DFT results

Crystal & Space group & System & observed & Functional & Remark & Result \\
\hline
trigonal RhAgCu & No. 156 & - & - & r²SCAN & - & density of states within about 0.2 eV of the Fermi level 0.809 states/eV per atom \\
orthorhombic Ga4N3As & No. 25 & [010]–[100] shear strain: +1.5% & - & PBEsol+D3 & - & density of states within about 0.2 eV of the Fermi level 0.087 states/eV per atom \\
hexagonal CrN (chromium(III) nitride) & No. 194 & cell parameters taken from WN & unstrained CrN (orthorhombic antiferromagnetic, Pnma): ordered moment = 2.36 μB (for Cr, neutron diffraction) & rSCAN & - & density of states within about 0.2 eV of the Fermi level 0.271 states/eV per atom; mean Fermi velocity 1.913 10⁵ m/s; spin polarisation near the Fermi level 72.50 %; largest spin moment on one atom 3.086 μB \\
Sn4TaGe3 & P3m1 & - & - & LDA & - & density of states within about 0.2 eV of the Fermi level 0.578 states/eV per atom \\
Pb4C3Ge & P-4m2 & at 4 GPa & - & GGA-PBE & doubtful & density of states within about 0.2 eV of the Fermi level 0.154 states/eV per atom \\
orthorhombic TaWMo & No. 38 & - & - & r²SCAN & - & density of states within about 0.2 eV of the Fermi level 0.443 states/eV per atom \\
orthorhombic Zn3PAs & No. 67 & pressurized to 16 GPa & - & optB88-vdW & - & density of states within about 0.2 eV of the Fermi level 0.154 states/eV per atom \\
face-centered cubic gold & - & (001) in-plane biaxial strain of -0.8% & - & LDA & - & density of states within about 0.2 eV of the Fermi level 0.282 states/eV per atom; mean Fermi velocity 13.44 10⁵ m/s; energy relative to the unstrained cell 0.578 meV/atom; mean in-plane stress, positive in tension -0.801 GPa \\
TiV2RuO6 & R3 & +1% biaxial strain in the (0001) plane & - & GGA-PBEsol & - & density of states within about 0.2 eV of the Fermi level 0.494 states/eV per atom; spin polarisation near the Fermi level 81.14 %; largest spin moment on one atom 1.654 μB; energy relative to the unstrained cell 1.241 meV/atom; mean in-plane stress, positive in tension 2.080 GPa \\
tetragonal CeCu2Ge2 & No. 139 & - & - & LDA & doubtful & density of states within about 0.2 eV of the Fermi level 1.342 states/eV per atom; spin polarisation near the Fermi level 72.23 % \\
Ag3Li3Sn2 & Pmm2 & on the lattice of Ag3Zn3Sn2 & - & PBE+SOC & doubtful & density of states within about 0.2 eV of the Fermi level 0.346 states/eV per atom \\
tetragonal GeBiGaS4 & No. 119 & - & - & LDA & doubtful & density of states within about 0.2 eV of the Fermi level 0.116 states/eV per atom \\
tetragonal Ti6ZnAlC2 & No. 123 & - & - & PW91 & - & density of states within about 0.2 eV of the Fermi level 0.614 states/eV per atom \\
cubic Mg3CuO4 & No. 221 & (001) in-plane biaxial strain of +0.5% & - & GGA-PBEsol & - & density of states within about 0.2 eV of the Fermi level 0.172 states/eV per atom; energy relative to the unstrained cell 0.340 meV/atom; mean in-plane stress, positive in tension 1.563 GPa \\
hexagonal NbWTe4 & No. 187 & uniaxial strain ε = +1% along [1-100] & - & rev-vdW-DF2 & - & density of states within about 0.2 eV of the Fermi level 0.578 states/eV per atom; energy relative to the unstrained cell 0.712 meV/atom; uniaxial stress, positive in tension 1.005 GPa \\
rhombohedral LiPtF6 & No. 148 & uniaxial strain ε = +1% along [0001] & - & revTPSS & - & density of states within about 0.2 eV of the Fermi level 0.994 states/eV per atom \\
rhombohedral KTiPCl & No. 160 & cell parameters taken from KTiPBr & - & GGA-PBEsol & - & density of states within about 0.2 eV of the Fermi level 0.516 states/eV per atom; mean Fermi velocity 0.903 10⁵ m/s; spin polarisation near the Fermi level 95.61 %; largest spin moment on one atom 0.788 μB \\
rhombohedral Nb2BO & No. 166 & cell parameters taken from Nb2CO & - & GGA-PBE & - & density of states within about 0.2 eV of the Fermi level 0.281 states/eV per atom; mean Fermi velocity 7.314 10⁵ m/s \\
monoclinic Ag2Cu3AuSn2 & No. 6 & (001) in-plane biaxial strain of +0.5% & - & revPBE & - & density of states within about 0.2 eV of the Fermi level 0.267 states/eV per atom \\
tetragonal Gd2CuO4 (gadolinium copper oxide) & No. 139 & - & - & SCAN & doubtful & density of states within about 0.2 eV of the Fermi level 0.100 states/eV per atom; spin polarisation near the Fermi level -14.05 % \\
monoclinic CoNiAl & No. 8 & (001) in-plane biaxial strain of -2% & - & GGA-PBE & - & density of states within about 0.2 eV of the Fermi level 0.945 states/eV per atom; spin polarisation near the Fermi level -35.08 %; largest spin moment on one atom 0.691 μB; energy relative to the unstrained cell 7.845 meV/atom; mean in-plane stress, positive in tension -5.100 GPa \\
tetragonal K2Sn2H5Br & No. 123 & pressurized to 1 GPa & - & GGA-PBE & doubtful & density of states within about 0.2 eV of the Fermi level 0.062 states/eV per atom \\
TiWRh2 & P4/mmm & +1.6% biaxial strain in the (001) plane, other dimensions held & - & GGA-PBE & - & density of states within about 0.2 eV of the Fermi level 0.922 states/eV per atom; mean Fermi velocity 3.639 10⁵ m/s; energy relative to the unstrained cell 12.30 meV/atom; mean in-plane stress, positive in tension 7.897 GPa \\
tetragonal LaCu2Ge2 & No. 139 & - & - & SCAN & - & density of states within about 0.2 eV of the Fermi level 0.263 states/eV per atom \\
TaWSe4 & - & two-dimensional crystal, cell parameters taken from TaWS4 & - & LDA & - & density of states within about 0.2 eV of the Fermi level 0.663 states/eV per atom \\
tetragonal In2SbBi & No. 99 & +2.4% (110) biaxial strain, out-of-plane dimension fixed & - & PBE+D3(BJ) & doubtful & density of states within about 0.2 eV of the Fermi level 0.332 states/eV per atom; energy relative to the unstrained cell 9.063 meV/atom \\
trigonal Hf2S2SeTe & No. 156 & - & - & PBE+D3(BJ) & - & density of states within about 0.2 eV of the Fermi level 0.362 states/eV per atom \\
tetragonal AuSn2 & No. 139 & (001) in-plane biaxial strain of -3.6% & - & revPBE & doubtful: the k-mesh, or the interpolation on it, may be too coarse & density of states within about 0.2 eV of the Fermi level 0.359 states/eV per atom; mean Fermi velocity 9.512 10⁵ m/s \\
NbMnCo3Cu3 & P-4m2 & - & - & GGA-PBEsol & doubtful & density of states within about 0.2 eV of the Fermi level 0.491 states/eV per atom; spin polarisation near the Fermi level -28.26 % \\
monoclinic PdNi3 & No. 12 & uniaxial strain ε = +1.6% along [001] & - & revPBE & - & density of states within about 0.2 eV of the Fermi level 1.681 states/eV per atom; spin polarisation near the Fermi level -80.38 %; largest spin moment on one atom 0.747 μB \\
monoclinic Ta2Nb4C3 & No. 8 & - & - & LDA & - & density of states within about 0.2 eV of the Fermi level 0.340 states/eV per atom \\
tetragonal Zr2Ni & No. 140 & (001) in-plane biaxial strain of +2.4% & - & SCAN & - & density of states within about 0.2 eV of the Fermi level 1.031 states/eV per atom; energy relative to the unstrained cell 12.26 meV/atom; mean in-plane stress, positive in tension 4.709 GPa \\